Calculated properties

formula	space group	system	theory	atomic volume [Å³/atom]	experiment
RbGaO2	Fd-3m	at 5 GPa	PET-OMAD-S (machine-learned potential)	17.3	-
platinum	-	-	DFT (r2SCAN)	15.3	volume = 15.09 Å³/atom (diffraction)
RuNiSi4	R-3m	-	DFT (PBEsol)	13.9	-
Ba2SeS	P4/mmm	+2.4% biaxial strain in the (001) plane	MACE-MPA-0+D3(BJ) (machine-learned potential)	35.8	-